Computed values

1. ScRhTe [F-43m]: r²SCAN+rVV10 atomic volume 20.4 A^3/atom
2. Y3InN [Pm-3m]: r2SCAN root-mean-square band velocity at E_F 4.61 10⁵ m/s, plasma frequency for light polarized along a 3.13 eV, b-axis plasma energy ħω_p 3.13 eV, plasma energy along the c direction 3.13 eV
3. Zr5Al3N [P63/mcm]: r2SCAN bulk modulus K 120 GPa
4. Pd7Se2 [P2_1/c]: PBEsol calculated density 10.88 g/cm³, energy relative to competing phases 10 meV per atom, electronic DOS g(E_F) 0.48 per eV per atom
5. CoZnGa2 [P4_2/mnm]: r2SCAN bulk modulus K 114 GPa
6. LuTiTaO6 [P2_1/c], temperature: 300, mass of: Ti, mass: 181.0: Boltzmann equation in r²SCAN, with Ti's mass set to 181 average lattice thermal conductivity at 300 K (BTE, r2SCAN) with the atomic mass of one element changed 3.73 W/(m K), maximum directional κ_L at 300 K from the r2SCAN phonon Boltzmann transport equation with one element's mass modified 4.92 W/(m K), κ_lat along the lowest-conductivity axis (T = 300 K, BTE, r²SCAN, mass of one atomic species changed) 2.61 W/(m K), κ_L,max/κ_L,min at 300 K (r²SCAN, BTE, mass of one element modified) 1.88, r2SCAN BTE isotope-pure κ_ph at T = 300 K, averaged over directions, with one element assigned a different mass 3.74 W/(m K), average phonon linewidth-to-frequency ratio at 300 K from the r2SCAN Boltzmann transport equation with the mass of one element modified 2.06 %
7. Sc8N5 [R-3m]: r2SCAN ΔH_f -1.65 eV/atom
8. zinc aluminum selenide (ZnAl2Se4) [I-4]: r²SCAN+rVV10 atomic volume 23.8 A^3/atom [observed: volume 23.58 Å³/atom (diffraction)]
9. VAl [Cmmm]: r2SCAN shear modulus 82 GPa, Young's modulus of elasticity 198 GPa
10. Ta2Ru (105) [I4/mmm]: PBEsol work function Φ 4.17 eV
11. Pd6AgHg5 [P2/m]: r2SCAN shear modulus 38 GPa, Young's modulus of elasticity 105 GPa
12. SrInCl3 [Cmcm]: HSE06 with spin-orbit coupling signed inversion gap at the HSE06 level (positive if normal, negative if inverted) 4.37 eV, SOC-included electronic gap at the HSE06 level 4.03 eV, HSE06 topological band gap 0.00 eV
13. Ti2Si [I4/mmm]: r2SCAN majority-minus-minority spin polarisation of the current 0.00 %, ħω_p (minimum over directions) 3.15 eV, maximum directional plasma frequency ω_p,max 3.38 eV, bulk resistivity times mean free path, ρ_0λ 18.9 10⁻¹⁶ Ω m², resistivity × electron MFP, best axis 18.3 10⁻¹⁶ Ω m², ρ_0λ along the worst transport axis 19.3 10⁻¹⁶ Ω m²
14. TmRh6Si4 (20-21) [P-6m2]: r2SCAN surface energy 1.96 J m-2
15. ScNb2O6 [P4_2/mnm]: r²SCAN0 total magnetic moment per atom 0.11 Bohr magnetons per atom
16. 1T-SiTe2 [P-3m1]: r2SCAN majority-minus-minority spin polarisation of the current 0.00 %, ħω_p (minimum over directions) 2.23 eV, maximum directional plasma frequency ω_p,max 4.12 eV, bulk resistivity times mean free path, ρ_0λ 22.2 10⁻¹⁶ Ω m², resistivity × electron MFP, best axis 17.1 10⁻¹⁶ Ω m², ρ_0λ along the worst transport axis 56.5 10⁻¹⁶ Ω m²
17. Ra2Mn2Bi2O [P6_3/mmc]: r²SCAN+rVV10 maximum local magnetic moment 3.71 μ_B, μ_0M_s 0.00 T, min(E_non-FM) − E_FM -78 meV per magnetic atom
18. CdSiAsP [I2_12_12_1]: Boltzmann equation in r²SCAN+rVV10 off-diagonal share of the phonon thermal conductivity at 300 K (r2SCAN including dispersion interactions) 0.83 %, lattice thermal conductivity anisotropy ratio κ_max/κ_min at 300 K (BTE, r2SCAN) 1.11, κ_lat along the lowest-conductivity axis (T = 300 K, BTE, r²SCAN) 8.21 W/(m K), average frequency-normalised phonon broadening at 300 K from r2SCAN including dispersion interactions 1.0 %, BTE-calculated mean phonon thermal conductivity κ_ph at 300 K using the r²SCAN functional 8.74 W/(m K)
19. Ca4MnO5 [R-3m]: r2SCAN ΔH_f -2.93 eV/atom
20. BiScO3 [C2/c]: r²SCANh atomic volume 13.7 A^3/atom [observed: BiScO3 (C2): volume 13.73 Å³/atom (diffraction)]
21. DyNi2Ga [Pnma]: r2SCAN (remark: 4f moments left out) total magnetic moment per atom 0.00 Bohr magnetons per atom
22. Ho6ZnS4 [Cmcm]: r²SCAN, with independent particles extinction coefficient k of the film at 365 nm 1.49, Re(ñ) of the film at 365 nm 1.73
23. Ba2Cu2ThS5 [C2/m]: Boltzmann equation in r²SCAN+rVV10 off-diagonal share of the phonon thermal conductivity at 300 K (r2SCAN including dispersion interactions) 5.69 %, lattice thermal conductivity anisotropy ratio κ_max/κ_min at 300 K (BTE, r2SCAN) 1.66, κ_lat along the lowest-conductivity axis (T = 300 K, BTE, r²SCAN) 1.81 W/(m K), average frequency-normalised phonon broadening at 300 K from r2SCAN including dispersion interactions 3.2 %, BTE-calculated mean phonon thermal conductivity κ_ph at 300 K using the r²SCAN functional 2.32 W/(m K)
24. CuCdAlS3 [Cm]: strained cells' levels (r²SCAN, without spin-orbit coupling) CBM deformation potential E_def 5.1 eV